DFT results

PBE gives K2NiF4-type Ba2O4Pb (+3.6% shear, axes [001] and [110]) (remark: doubtful) a shortest Ba–X distance (X in the first shell) of 2.546 angstrom and a distance from barium to the furthest atom in its first coordination sphere of 2.546 angstrom. In the lab, Ca2GeO4 (Pnma) shows a volume of 14.46 Å³/atom (295 K, diffraction). PBE+D3(BJ) gives Ca2GeO4 (P2_1/c) an average volume per atom of 14.4 Å3/atom. PBEsol gives TaNb2C3 (Immm) (+1% biaxial strain in the (001) plane) an average volume per atom of 11.2 Å3/atom. PBE predicts that tetragonal O3SrTi (under biaxial strain of -3% in the (001) plane, other dimensions fixed) has a strain-induced change in total energy of 29.34 meV/atom and an average in-plane normal stress (+ tensile, − compressive) of -13.24 GPa. SCAN gives GaPb (I-4m2) a density of states within about 0.2 eV of the Fermi energy of 0.508 states/eV per atom and an average electron speed at the Fermi level of 11.02 10⁵ m/s. LDA gives hcp Fe (P6_3/mmc) (remark: doubtful) a density of states within about 0.2 eV of the Fermi energy of 1.246 states/eV per atom and an average electron speed at the Fermi level of 3.670 10⁵ m/s. PBEsol predicts that BCoMn (Pnma) (remark: not the ground state) has a density of states within about 0.4 eV of the Fermi energy of 0.892 states/eV per atom, a spin polarization near the Fermi level of 17.23 % and a max. atomic spin moment m_s of 1.205 μ_B. PBE predicts that cotunnite (PbCl2) (Pnma) (+2.25% biaxial strain in the (010) plane, other dimensions held) (remark: doubtful) has an effective mass of electrons of 0.92 m0. revPBE predicts that alpha-AlLiO2 (R-3m) (same cell size and shape as LiNiO2) has a calculated band gap E_g of 5.52 eV. r²SCAN predicts that LiNbSe3 (R-3c) (at 2 GPa) has an average volume per atom of 22.0 Å3/atom. PBE gives Pt2Si3 (P6_3/mmc) (under biaxial strain of +2.4% in the (0001) plane, other dimensions fixed) an average nearest-neighbor distance of 2.507 angstrom, a shortest Pt–X distance (X in the first shell) of 2.457 angstrom and a distance from platinum to the furthest atom in its first coordination sphere of 2.756 angstrom. PET-OMat-S (machine-learned potential) gives SnTi2Zn (Pmmm) a formation energy of -0.25 eV per atom. SevenNet-l3i5 (machine-learned potential) predicts that AuCuSnBi (P3m1) has a formation energy of -0.06 eV per atom. r²SCAN gives Cu5Pt (C2/m) (remark: doubtful: it includes the strain energy of another functional's geometry) a formation energy of -0.09 eV per atom. r²SCAN+D4 predicts that CuGaInO4 (R3m) has a net magnetization of 0.14 μB/atom. PBE+D3(BJ) gives ClTeY (P6_3mc) an average volume per atom of 30.3 Å3/atom. PBE+D3 gives AlAs8Ga4In3 (Pm) (same cell size and shape as In3Ga4AlP8) an effective mass of electrons of 0.05 m0. LAK predicts that HfN (P63/mmc) has a density of states within about 0.2 eV of the Fermi energy of 0.335 states/eV per atom and an average electron speed at the Fermi level of 5.389 10⁵ m/s. LDA predicts that GaP2Y (P3m1) has an average volume per atom of 24.7 Å3/atom. PBE+D3(BJ) predicts that BrSSb (Pnma) (biaxial ε_∥ = +1%, (010) plane) has a m_h* (harmonic average over directions) of 0.751 m0, a strain-induced change in total energy of 0.550 meV/atom and an average in-plane normal stress (+ tensile, − compressive) of 0.388 GPa. PBE+U predicts that Eu3Ge16Ir4 (I4/mmm) has a lattice constant a of 6.534 angstrom and a lattice constant c of 22.50 angstrom. PBEsol gives Al4NiPt3 (R3) a lattice constant a of 6.806 angstrom, a lattice constant c of 8.313 angstrom, a mass density of 11.23 g cm⁻³ and an average nearest-neighbor distance of 2.508 angstrom. In experiments on unstrained CdSe (sphalerite, F-43m), the band gap is 1.7 eV (300 K, direct). HSEsol gives zinc-blende CdSe (+2.25% shear, axes [001] and [110]) a calculated smallest direct gap of 1.323 eV. In the lab, Pt (Fm-3m) shows a volume of 15.09 Å³/atom (diffraction). r²SCAN predicts that Pt (Fm-3m) has an average volume per atom of 15.4 Å3/atom. mBJ predicts that CaHf2O6Sr (Amm2) has a calculated smallest direct gap of 5.501 eV. PET-OMat-S (machine-learned potential) predicts that Ba2CoS4Zn (P4/mmm) (remark: without LO-TO splitting) has a highest phonon wavenumber at q = 0 (without LO–TO splitting) of 454 cm-1. PBEsol predicts that a two-dimensional (2D) nanosheet of PtS4Sn has an electron affinity (EA) of 4.84 eV. rigid-ion Morse (force field) predicts that ZrSiO4 (P4/nbm) (+3% shear strain between [100] and [001]) has a strain-induced change in total energy of 3.558 meV/atom and a shear component of the stress tensor of 3.845 GPa. MACE-MPA-0 (machine-learned potential) gives In3AsSb2 (P3m1) an average volume per atom of 34.0 Å3/atom. PBE predicts that Li4O4W (I4/m) has an average volume per atom of 10.5 Å3/atom. PBE gives Ni2FeMo (P4/mmm) a calculated band gap E_g of 0.00 eV. PBEsol gives GeIrNiSi (Pm) (biaxial ε_∥ = -1.5%, (001) plane) an average volume per atom of 13.5 Å3/atom.